First-principles data

| compound | space group | system | experimental value | functional | remark | result |
|---|---|---|---|---|---|---|
| AlI3 | - | 2D slab | - | HSE06+D3(BJ) | - | ionization potential (IP) 6.9 eV |
| LuTaO4 | Pnc2 | - | - | GGA-PBEsol | - | Voigt–Reuss–Hill shear modulus 35.94 GPa; E_VRH 98.89 GPa; Poisson's ratio νH in the Hill approximation 0.376; isotropic aggregate VP 4.378 km/s; isotropic aggregate VS 1.953 km/s |
| Na5LiS6 | Amm2 | +1.6% biaxial strain in the (010) plane | - | GGA-PBEsol | - | hole effective mass mh* harmonically averaged over directions 0.941 m_0; E(ε) − E(0) 1.765 meV atom⁻¹; ⟨σ∥⟩ (tension positive) 0.972 GPa |
| ordered InSb0.2As0.8 | Cm | - | - | PBE+D3 | doubtful: it includes the strain energy of another functional's geometry | ΔHf -0.2 eV/atom |
| In2GaBi3 | C222 | +0.8% biaxial strain in the (100) plane | - | GGA-PBEsol | - | calculated Eg 0.0 eV |
| SbNbO4 | Cmmm | at 8 GPa | - | DFT-LDA | without LO-TO splitting | highest Γ-point phonon frequency 665 cm-1 |
| Sc2GeSiO7 | Cm | +2.4% biaxial strain in the (010) plane | - | GGA-PBE | - | unit-cell parameter a 6.721 Å; unit-cell parameter b 8.474 Å; c 4.979 Å; mass density 3.634 g cm⁻³; average distance from each atom to its closest neighbor 1.773 Å; shortest bond length from Si to its first coordination sphere 1.633 Å |
| W2TiVO8 | Cmm2 | - | - | GGA-PBEsol | - | volume 11 Å³ per atom |
| ordered InSb0.75P0.25 | P-43m | -0.75% uniaxial strain along [110] | - | DFT-LDA | - | E(ε) − E(0) 0.298 meV atom⁻¹; uniaxial stress σ (positive in tension) -0.441 GPa |
| LaSc5Al2O12 | Cm | on the lattice of LaY5Al2O12 | - | r²SCAN | doubtful | me* 8.78 m_0 |
| CdMnS2 | Cm | +2.4% uniaxial strain along [100], other dimensions held | - | GGA-PBEsol | - | highest spin magnetic moment among all atomic sites 4.286 Bohr magnetons; E(ε) − E(0) 3.311 meV atom⁻¹; uniaxial stress σ (positive in tension) 2.037 GPa |
| SnGeSi6 | P-42m | - | - | SevenNet-l3i5 (machine-learned potential) | - | volume 22 Å³ per atom |
| Mo4STe7 | Pm | +1.2% shear strain between [100] and [001] | - | rev-vdW-DF2 | - | calculated Eg 0.5 eV |
| SbMnO3 | I4mm | - | - | r2SCAN+rVV10 | - | highest spin magnetic moment among all atomic sites 3.515 Bohr magnetons |
| NiTiF6 | Fm-3m | - | - | B3LYP | - | highest spin magnetic moment among all atomic sites 1.802 Bohr magnetons |
| NaFeSn | P63/mmc | - | - | SevenNet-0 (machine-learned potential) | not the ground state | volume 20 Å³ per atom |
| wurtzite CdTe | - | started as Cmc21 | CdTe (cubic, F-43m): Debye temperature 160 K | PBEsol+D3(BJ) | - | Debye temperature from elastic constants 145.5 K |
| face-centered cubic Au | - | - | C44 42 GPa (fcc, 298 K) | rev-vdW-DF2 | - | elastic stiffness constant C44 32.87 GPa |
| Zr6CAs5 | C2/m | - | - | SevenNet-l3i5 (machine-learned potential) | - | volume 19 Å³ per atom |
| YScBN3 | I4mm | - | - | revTPSS | - | N(E) within ~0.2 eV of EF 0.046 states/eV per atom |
| wurtzite ZnS | P63mc | -1% biaxial strain in the (0001) plane | unstrained ZnS (F-43m): highest zone-centre phonon 278 cm⁻¹ (at 16 K, by Raman scattering) | GGA-PBE | without LO-TO splitting | highest Γ-point phonon frequency 325 cm-1 |
| Si4C | Imma | - | - | DFT-LDA | - | N(E) within ~0.2 eV of EF 0.136 states/eV per atom |
| Lu2ScAlO6 | P-6m2 | - | - | MACE-MPA-0 (machine-learned potential) | - | Voigt–Reuss–Hill shear modulus 75.39 GPa; E_VRH 195.8 GPa; elastic stiffness constant C11 251.5 GPa; elastic stiffness constant C12 128.2 GPa; elastic stiffness constant C13 119.4 GPa; elastic stiffness constant C33 223.6 GPa |
| ordered Ga0.25Al0.75N | Pm | - | - | GGA-PBEsol | - | me* 0.27 m_0 |